DFT results

Be3ZnSe4 (space group P-43m) was studied in GGA-PBEsol, where its volume equals 18.2 Å³/atom.
Within GGA-PBEsol, HfO2 (space group Pmn21) (+1.12% [100]/[010] shear strain) is found to have a lowest optical phonon at the zone centre (negative if imaginary) of 116.0 cm⁻¹, a mean electronic relative permittivity of 5.113 and a long-wavelength refractive index (mean over directions) of 2.261. As measured, unstrained HfO2 (phase not stated) has an electronic permittivity of 4 (refractive index squared) and a refractive index of 2.122 (at 589 nm).
RhCu2Ga (space group P4/mmm) (+3% axial strain along [110] at fixed cross-section) was studied in r²SCAN, where its mean distance to the nearest neighbour equals 2.544 Å, its shortest distance from Cu to its first shell of neighbours equals 2.544 Å and its longest distance from Cu to its first shell of neighbours equals 2.675 Å.
NbRhGe (space group F-43m) (+1.5% strain applied along the [110] axis) was studied in r²SCAN, where its energy relative to the unstrained cell equals 2.533 meV/atom and its uniaxial stress, positive in tension equals 3.224 GPa.
Cd7S4Te2Se (space group Imm2) was studied in GGA-PBEsol, where its formation energy equals -0.54 eV/atom.
Within SOGGA, In4N3As (space group P3m1) (-3.6% strain applied along the [0001] axis) is found to have a volume of 17.7 Å³/atom.
Ag2ScGe (space group P4/mmm) was studied in MS0, where its volume equals 17.9 Å³/atom.
Within SevenNet-0 (machine-learned potential), rutile VO2 (space group P42/mnm) is found to have a volume of 10.4 Å³/atom. As measured, it has a volume of 9.77 Å³/atom (diffraction).
Within BEEF-vdW, ordered Cd0.5Zn0.5Se (space group Cm) is found to have a formation energy of -0.66 eV/atom.
Within r2SCAN+SOC, Tl2Ga3P3S3 (space group Pm) is found to have a volume of 23.6 Å³/atom.
PtGe3Se4Te4 (space group Cm) was studied in optB88-vdW, where its density of states within about 0.4 eV of the Fermi level equals 0.548 states/eV per atom.
Within rVV10, SiGeS2Se2 (space group P21) is found to have a bulk modulus of 18 GPa.
CaO3 (space group Aea2) was studied in GGA-PBEsol (remark: without LO-TO splitting), where its highest zone-center phonon frequency equals 923 cm-1.
Within r²SCAN, HfCuGaAl (space group Pmmm) is found to have a formation energy of -0.40 eV/atom.
Within GGA-PBEsol, Mn2FeZn (space group P4/mmm) is found to have a density of 8.283 g/cm³, a mean distance to the nearest neighbour of 2.472 Å, a lattice constant a of 3.929 Å, a lattice constant c of 3.002 Å and a mean distance from the Zn site to its 12 nearest neighbours of 2.574 Å.
Within HSE, ScZn5 (space group F-43m) is found to have a lowest optical phonon at the zone centre (negative if imaginary) of 76.57 cm⁻¹.